Simulation summary

- ZrHfN(100) slab (Pmn2₁, no. 31), d_slab = 6.6 Å: LDA computed band gap 0.00 eV
- Al₂InP₂As(11-20) slab (P3m1, no. 156), d_slab = 4.0 Å: HSE06@PBE computed band gap 2.74 eV
- H₄NiPdS₂O₁₀ (P-1, no. 2): HSE06 computed band gap 3.23 eV
- polar orthorhombic HfO₂(100) slab (Pca2₁, no. 29), d_slab = 5.2 Å: RPBE computed band gap 4.18 eV; vs lab value: bulk HfO2 (phase not stated): band gap = 5.8 eV (approximate)
- Ag₃NaI₄ (P-43m, no. 215): PBEsol computed band gap 1.69 eV
- SnTiO₄ (P2₁/c, no. 14): HSE03 computed band gap 3.06 eV
- ScSbSeTe₂ (R3m, no. 160), two-dimensional (2D) nanosheet, 1L: LDA (VWN) computed band gap 0.79 eV
- AuLa(010) slab (Cmcm, no. 63), d_slab = 11.4 Å: PBEsol computed band gap 0.00 eV
- Sn3GeSe4 (Cm), sheet, 2 layers: PBE (remark: doubtful: the gap is so narrow that the bands may be crossed or inverted) computed band gap 0.03 eV
- β-Sn3N4 (P63/m): r²SCAN computed band gap 0.53 eV; vs lab value: Sn3N4 (γ, spinel, Fd-3m): band gap = 1.6 eV (direct, approximate)
- SnHf₂SiO₈ (I-4m2, no. 119): r²SCAN computed band gap 4.18 eV
- face-centered cubic Yb: PBEsol computed band gap 0.00 eV; vs lab value: band gap = 0 eV (a metal, no gap)
- InI, (001) thin film, film thickness ~12 Å: PBEsol computed band gap 1.43 eV
- Al₄Ir₃ (C2/m, no. 12): r²SCAN computed band gap 0.00 eV
- CoAl2 (P2/m): RPBE computed band gap 0.00 eV
- beta-Sn (I41/amd), (001) surface, 6.3 Å film: LDA computed band gap 0.00 eV; vs lab value: bulk Sn (I41/amd): band gap = 0 eV (a metal, no gap)
- TiZnO₃ (Pna2₁, no. 33): PBE+U computed band gap 3.20 eV; vs lab value: TiZnO3 (R-3): band gap = 3.1 eV
- Mo2S3Se (Pm), sheet, 2 layers: SCAN computed band gap 0.99 eV; vs lab value: Mo2S3Se (alloy, P63/mmc): optical gap = 1.79 eV (1 layer, photoluminescence)
- MoSi2-type Al₂Fe (I4/mmm, no. 139): PBE (remark: doubtful: so small a gap may close between the k-points) computed band gap 0.06 eV
- GeSb₂Se₂Te₂ (R3m, no. 160), two-dimensional (2D) nanosheet, 2L: HSE06 computed band gap 0.32 eV
- HfMoS4 (Pm), sheet, 2 layers: LDA computed band gap 0.00 eV
- galena (PbS): PBEsol (remark: doubtful: the gap is so narrow that the bands may be crossed or inverted) computed band gap 0.13 eV; vs lab value: band gap = 0.41 eV (cubic, 298 K)
- NiPtGeSi(110) slab (P4mm, no. 99), d_slab = 9.4 Å: LDA computed band gap 0.00 eV
- Mg3ZnS4 (Pm-3m): PBE+D3 (remark: doubtful: the gap is so narrow that the bands may be crossed or inverted) computed band gap 0.08 eV
- AuNa₂Sb (Cmcm, no. 63): r²SCAN computed band gap 0.56 eV
- In2Al2SSe3 (P3m1): B3LYP computed band gap 2.21 eV
- Bi₂MnTe₄ (R-3m, no. 166): PBE+U computed band gap 0.33 eV; vs lab value: band gap = 0.17 eV (single crystal, 30 K, infrared interband onset)
- K2AlF5 (P4/mmm): GW (G0W0@PBE) computed band gap 10.59 eV
- wurtzite InP: HSE06@PBE computed band gap 1.32 eV; vs lab value: InP (P63mc): band gap = 1.42 eV (nanostructure, 300 K, photoluminescence)
- 2H-WTe2 (P63/mmc), sheet, 3 layers: HSE06@PBE computed band gap 1.23 eV; vs lab value: WTe2 (1T' monolayer, Pmn21): band gap = 0.06 eV (monolayer, film, ARPES)
- CdZnSeTe (R3m), (11-20) surface, 8.6 Å film: HSE06@PBE computed band gap 2.25 eV
- ScBiSTe₂ (R3m, no. 160): PBE+D3(BJ) computed band gap 0.29 eV